DFT results

CsSnI3 (Pnma) / HSE06+D3 (remark: it relaxed far from the starting structure) / E_f: -1.04 eV per atom
skutterudite CeFe4P12 / PBE+D3 / E_f: -0.80 eV per atom
Cu3PS4 (Pmn21) / OFR2 / E_f: -0.31 eV per atom
Ag3PO4 (P-43n) / DFT-r2SCAN / E_f: -1.23 eV per atom [observed: formation enthalpy -990 kJ/mol (cubic, 298 K)]
Al6Ca4O16W (I-43m, #217) / r2SCANh / E_f: -3.19 eV per atom
Ba2ClCsS4Sn (P21/c, #14) / rev-vdW-DF2 / E_f: -1.69 eV per atom
marcasite-type osmium diphosphide / r2SCANh / E_f: -0.67 eV per atom [observed: formation enthalpy -31.5 kcal/mol (298 K)]
Rb3Ta2AsS11 (Cc) / revPBE (remark: it relaxed far from the starting structure) / E_f: -0.82 eV per atom
AgBiP2Se6 (R-3, #148) / HSE06, corrected for spin-orbit coupling / E_f: -0.22 eV per atom
manganese(II) orthosilicate olivine / DFT-HSE06 / E_f: -2.40 eV per atom [observed: formation enthalpy -1730.5 kJ/mol (298 K)]
ilmenite nickel(II) titanate (R-3, #148) / DFT-HSE06 / E_f: -2.53 eV per atom [observed: formation enthalpy -1202.4 kJ/mol (298 K)]
AgAsSe2 (R-3m, #166) / rVV10 / E_f: -0.07 eV per atom [observed: AgAsSe2 (phase not stated): formation enthalpy -54.4 kJ/mol (298 K, EMF)]
BrCdHgS (Cmmm, #65) / revPBE+D3 / E_f: -0.25 eV per atom
A15 trimolybdenum silicide (Pm-3n, #223) / DFT (LDA) / E_f: -0.37 eV per atom [observed: formation enthalpy -116.4 kJ/mol (298 K, Knudsen effusion)]
InBr (indium(I) bromide) (Cmcm, #63) / DFT-r2SCAN / E_f: -0.77 eV per atom [observed: formation enthalpy -175.3 kJ/mol (298.15 K)]
cubic perovskite rubidium calcium fluoride / r2SCAN+D4 / E_f: -3.74 eV per atom